Calculations on CaB2 [P6/mmm] (spin-orbit: if heavy) with isotropic Eliashberg theory in r2SCAN yield an isotropic Eliashberg Tc of 31.6 K.
With isotropic Eliashberg theory in PBEsol, we obtain for Ba2AuO4 (barium gold oxide) [I4/mmm] an isotropic Eliashberg Tc of 0.9 K.
Calculations on LaRu2As2 [I4/mmm] with isotropic Eliashberg theory in r2SCAN yield an isotropic Eliashberg Tc of 6.2 K. Measurements on LaRu2As2 (I4/mmm) find a superconducting temperature of 7 K (the onset of the transition, by magnetic susceptibility, on a polycrystal).
Calculations on HfNb6Mo5 [P3m1] with isotropic Eliashberg theory in PBEsol yield an isotropic Eliashberg Tc of 1.3 K.